DFT results

DFT-r2SCAN gives Cs3Al3Ti4SiO16 in P-42m, no. 111 a net magnetization of 0.00 Bohr magnetons per atom.

DD-RSH-CAM with spin-orbit coupling predicts that gamma-In2Se3 has a computed E_g^dir − E_g (DD-RSH-CAM) of 0.00 eV.

DFT-HSE06 gives CuCrS2 in P21/m, no. 11 a computed VBM–CBM gap of 1.72 eV. Experimentally, CuCrS2 (R3m) has a band gap of 0.83 eV (nanostructure, UV-vis-NIR absorption).

r2SCAN+rVV10 predicts that the (110) surface of Si3As4 in I-42m has a surface energy σ of 0.93 J m-2.

DFT-r2SCAN gives a (11-21)-oriented surface of Mg7Cd3Se2S8 in P3m1, no. 156 a surface energy σ of 0.59 J m-2.

DFT-r2SCAN predicts that Sc4MgPdAu9 in I4 has a bulk modulus K of 125 GPa.

rev-vdW-DF2 predicts that Bi2AsTe2SI3 in P3m1, no. 156 has a ρ_calc of 6.26 g/cc and an E_compound − E_competing phases of 26 meV/atom.

DFT-r2SCAN gives rock salt KF a ΔE_f of -2.93 eV/atom. When it is measured, the formation enthalpy is -568.7 kJ/mol (298 K, thermochemical table).